{"formula": "Zn2Ga3N4", "sg": "Pbam", "xc": "DFT (r2SCAN)", "shear modulus μ [GPa]": 65, "Young's modulus E [GPa]": 172}
{"formula": "MgAl2SiAs4", "sg": "I-4", "xc": "hybrid DFT (HSE06)", "formation energy per atom [eV/atom]": -0.47}
{"formula": "alpha-SnS", "case": "temperature: 600, bands: hse06, carriers: holes, doping: 19", "xc": "strained cells' levels (r2SCAN, without spin-orbit coupling)", "hole deformation potential Ξh [eV]": 4.9}
{"formula": "DyFeB₄", "sg": "Cmmm", "xc": "DFT (r2SCAN)", "formation energy per atom [eV/atom]": -0.60}
{"formula": "pilsenite (Bi₄Te₃)", "sg": "R3̄m", "xc": "r2SCAN+D4", "formation energy per atom [eV/atom]": -0.19}
{"formula": "TaNbO3F3", "sg": "R3m", "xc": "DFT (r2SCAN)", "V/N [A^3/atom]": 15.6}
{"formula": "Rb₁₀Ag₃O₄", "sg": "R3̄m", "xc": "r2SCAN+rVV10", "computed band-gap energy [eV]": 0.00}
{"formula": "La₁₆Al₁₅SbO₄₈", "sg": "R3", "xc": "DFT (r2SCAN)", "formation energy per atom [eV/atom]": -3.50}
{"formula": "Hf6ON2", "sg": "P-31m", "xc": "Eliashberg theory (on r2SCAN's linear response, with PBEsol's spin-orbit correction)", "clean-limit coherence length (r2SCAN, with any SOC correction) [nm]": 50, "λ⟨ω²⟩ (r2SCAN, with any SOC correction) [meV²]": 559, "Allen–Dynes logarithmic average frequency [meV]": 19.4}
{"formula": "ordered Ga₀.₅Al₁.₅S₃", "sg": "Pc", "xc": "DFT (r2SCAN)", "net magnetization [μB/atom]": 0.00}
{"formula": "FeRu3Si4", "sg": "R-3m", "case": "(01-15) surface, no spin", "xc": "DFT (r2SCAN)", "specific surface energy [J m⁻²]": 1.91}
{"formula": "stannite-type Cu₂ZnGeTe₄", "case": "temperature: 300, bands: hse06, doping: 20", "xc": "r2SCAN's bands fitted to HSE06's (with spin-orbit coupling)", "band gap (+) or band overlap (−) of the band structure used, in HSE06 with SOC [eV]": 0.20}
{"formula": "Be3TiN3", "sg": "P63/mmc", "xc": "DFT (r2SCAN)", "formation energy per atom [eV/atom]": -1.32}
{"formula": "NaBiSe₂", "sg": "Fd3̄m", "xc": "r2SCAN+rVV10", "shear modulus μ [GPa]": 26, "Young's modulus E [GPa]": 65}
{"formula": "NaAg₇Ta₈O₂₄", "sg": "R3", "xc": "DFT (r2SCAN)", "V/N [A^3/atom]": 13.5}
{"formula": "ZnAl₂GeN₄", "sg": "Pmn2₁", "xc": "DFT (r2SCAN)", "formation energy per atom [eV/atom]": -0.99}
{"formula": "NaSrHgBi", "sg": "F4̄3m", "xc": "hybrid DFT (HSE06)", "computed direct gap Eg^dir [eV]": 0.61}
{"formula": "MgRh₂PdBi₂", "sg": "Cmmm", "case": "(110) surface", "xc": "DFT (r2SCAN)", "specific surface energy [J m⁻²]": 0.67}
{"formula": "K8Ag4InAl3As8", "sg": "Pccm", "xc": "r2SCAN+rVV10", "crystallographic density Dx [g/cc]": 4.23, "ΔE vs. competing phases [meV/atom]": 16, "E_coh [eV/atom]": 2.98}
{"formula": "YZnPO", "sg": "P4/nmm", "xc": "hybrid DFT (HSE06)", "computed band-gap energy [eV]": 2.04}
{"formula": "Pd₅Cu₂In₂", "sg": "Cmmm", "xc": "DFT (r2SCAN)", "bulk modulus B0 [GPa]": 156}
{"formula": "Cs₃CuSnTe₄", "sg": "P2₁2₁2₁", "xc": "hybrid DFT (HSE06)", "computed band-gap energy [eV]": 1.81}
{"formula": "Ni₉CdIn₆Ga₂", "sg": "P6/mmm", "xc": "a learned potential, on a structure that the potential relaxed and DFT didn't", "MLIP-relaxed volume (no DFT relaxation) [A^3/atom]": 16.38, "MLFF formation energy E_form of the MLFF-optimised structure without DFT re-optimisation [eV/atom]": -0.226, "MLIP energy above competing phases (MLIP-relaxed structure, no DFT relaxation) [meV/atom]": 65}
{"formula": "Zr4O5N2", "sg": "Fmm2", "xc": "hybrid DFT (HSE06)", "computed direct gap Eg^dir [eV]": 3.90}
{"formula": "NiCu₃Be₄", "sg": "Im3̄m", "case": "(310) surface, no spin", "xc": "DFT (r2SCAN)", "specific surface energy [J m⁻²]": 2.28}
{"formula": "Rb₆ZnTl₆Ge₆", "sg": "R3̄", "case": "(011̄2) surface", "xc": "DFT (PBEsol)", "remark": "perhaps lowered by a distortion", "specific surface energy [J m⁻²]": 0.22}
{"formula": "CrB2", "sg": "P63/mmc", "xc": "DFT (r2SCAN)", "remark": "the magnetic order is undecided", "maximum magnetic moment on an individual atom [Bohr magnetons]": 0.27, "magnetization [T]": 0.00, "modulus of the electron spin polarization P(EF) [%]": 0.00, "energy advantage of parallel spin alignment over the best alternative arrangement [meV per magnetic atom]": -3, "measured": "CrB2 (hexagonal C32 (AlB2-type), P6/mmm): ordered moment = 0.5 μB (single crystal, for Cr, neutron scattering)"}
{"formula": "LiAlW7Si13N28", "sg": "R3", "xc": "DFT (r2SCAN)", "crystallographic density Dx [g/cc]": 6.35, "ΔE vs. competing phases [meV/atom]": 29, "E_coh [eV/atom]": 6.21}
{"formula": "Ga8Sn3Te17", "sg": "P4", "xc": "an independent-particle absorption spectrum (r2SCAN+rVV10, shifted to HSE06's gap)", "optical absorption edge taken at α = 1 μm⁻¹ [eV]": 1.58, "zero-frequency birefringence at the independent-particle level": 0.232, "polarization anisotropy of the absorption onset [eV]": 0.20, "independent-particle refractive index in the long-wavelength limit": 3.55, "independent-particle electronic dielectric constant": 12.63, "theoretical maximum solar cell efficiency for a film 50 nm thick [%]": 19.3}
{"formula": "Ti₈CN₆", "sg": "Fm3̄m", "xc": "isotropic Eliashberg theory in r2SCAN", "isotropic Migdal–Eliashberg critical temperature [K]": 2.9}
{"formula": "SrMgMo₄O₁₄", "sg": "P1̄", "case": "(001) surface", "xc": "DFT (r2SCAN)", "ionization energy [eV]": 7.85}
{"formula": "BaSi₂", "sg": "P6₃/mmc", "xc": "DFT (r2SCAN)", "crystallographic density Dx [g/cc]": 4.24, "E_coh [eV/atom]": 4.22, "electronic DOS g(EF) [per eV per atom]": 0.264, "measured": "BaSi2 (orthorhombic BaSi2 type, Pnma): density = 3.54 g/cm³"}